{"compound": "wurtzite GaAs", "space_group": "P63mc", "system": "(10-10) surface, film thickness 10.5 Å", "method": "r2SCAN", "ionization potential [eV]": 5.13, "lab value": "GaAs (phase not stated): ionisation energy 5.47 eV (photothreshold)"}
{"compound": "trigonal WTaSeTe3", "space_group": "P3m1", "system": "vanadium on the tungsten site, on 1 of 4 sublattice sites", "method": "rev-vdW-DF2", "remark": "doubtful", "density of states within about 0.4 eV of the Fermi level [states/eV per atom]": 0.567}
{"compound": "monoclinic HfGeO4", "space_group": "P21/m", "method": "PBE", "volume [Å³ per atom]": 11.7, "lab value": "HfGeO4 (I41/a): volume 10.34 Å³/atom (diffraction)"}
{"compound": "monoclinic VNbSe4", "space_group": "P21/c", "system": "(001) surface, film thickness 11.5 Å", "method": "HSE06", "largest spin moment on one atom [μB]": 1.849}
{"compound": "face-centered cubic Rh", "system": "neutral oxygen interstitial, supercell size: 27 atoms, reference: pure elements", "method": "PBEsol", "defect formation energy [eV]": 1.83}
{"compound": "trigonal Cd2HgZn3Te6", "space_group": "P3m1", "system": "neutral copper interstitial, supercell size: 36 atoms, reference: pure elements", "method": "PET-OMat-S (machine-learned potential)", "defect formation energy [eV]": 1.29}
{"compound": "low quartz (SiO2)", "system": "neutral copper interstitial, 27-atom supercell", "method": "PBE", "largest shift of a host atom [Å]": 0.416}
{"compound": "hexagonal LiO", "method": "PBE", "lattice constant a [Å]": 3.159, "lattice constant c [Å]": 7.679, "density [g/cm³]": 2.296, "mean distance to the nearest neighbour [Å]": 1.808, "shortest distance between two atoms [Å]": 1.549, "lab value": "a = 3.164, c = 7.724 Å (diffraction), density 2.26 g/cm³"}
{"compound": "cubic Y2CaSe4", "space_group": "Fd-3m", "method": "r2SCAN", "remark": "doubtful: it includes the strain energy of another functional's geometry", "energy of formation [eV per atom]": -2.19}
{"compound": "tetragonal Na2Li4MnCl8", "space_group": "I4/mmm", "method": "r²SCAN+rVV10", "remark": "doubtful", "mean electron mass [electron masses]": 4.27}
{"compound": "monoclinic ordered Sb2Se1.5Te1.5", "space_group": "Pm", "system": "neutral tellurium vacancy (site 1 of 6), supercell size: 40 atoms, reference: pure elements", "method": "SevenNet-l3i5+D3(BJ) (machine-learned potential)", "defect formation energy [eV]": 1.33}
{"compound": "rhombohedral LiCu3O2", "space_group": "R-3m", "system": "neutral lithium vacancy, supercell size: 24 atoms, reference: pure elements", "method": "PBEsol", "defect formation energy [eV]": 2.63}
{"compound": "orthorhombic ZrTi2N3", "space_group": "Immm", "method": "PBE", "density of states within about 0.2 eV of the Fermi level [states/eV per atom]": 0.428}
{"compound": "hexagonal close-packed Pd", "method": "r2SCAN", "volume [Å³ per atom]": 15.0, "lab value": "Pd (Fm-3m): volume 14.71 Å³/atom (diffraction)"}
{"compound": "In3NAs2", "space_group": "Imm2", "system": "(100) surface, 4.0 Å film", "method": "PBE", "remark": "doubtful: it includes the strain energy of another functional's geometry", "surface energy [J/m²]": 0.37}
{"compound": "monoclinic Sn3S2Se4", "space_group": "Cm", "system": "sheet, 1 ML", "method": "PBEsol", "remark": "doubtful", "electron affinity [eV]": 5.19}
{"compound": "Hf2ZrGeO8", "space_group": "P2/m", "system": "neutral Li interstitial, 24-atom cell", "method": "r2SCAN", "largest shift of a host atom [Å]": 0.348}
{"compound": "NaCrSe2", "space_group": "R-3m", "method": "HSE06", "net moment [μB per atom]": 0.75, "lab value": "saturation moment per atom 0.75 μB (single crystal, in a saturating field, 2 K, SQUID magnetometry)"}
{"compound": "monoclinic HfSnTe2Se2", "space_group": "C2", "method": "PBE0", "calculated band gap [eV]": 1.78}
{"compound": "monoclinic ordered Ga0.75Al0.25P0.25As0.75", "space_group": "Cm", "system": "(010) surface, film thickness 7.9 Å", "method": "HSE06@PBE", "calculated smallest direct gap [eV]": 2.237}
{"compound": "α-PtO2", "space_group": "P63mc", "method": "PBE+D3(BJ)", "calculated band gap [eV]": 1.32, "lab value": "PtO2 (P-3m1): band gap 1.3 eV (film, optical)"}
{"compound": "Y2CdZrO6", "space_group": "P21/c", "method": "PBE", "energy of formation [eV per atom]": -2.95}
{"compound": "L10 MnGa", "space_group": "P4/mmm", "system": "(110) surface, 5.7 Å film", "method": "PBEsol", "mean distance to the nearest neighbour [Å]": 2.604, "distance between the film's outermost nuclei [Å]": 4.110, "shortest distance between two atoms [Å]": 2.595}
{"compound": "CaC2-type YC2", "system": "calcium on the yttrium site, on 1 of 8 sublattice sites", "method": "MACE-MPA-0 (machine-learned potential)", "substitution energy [eV]": 0.93}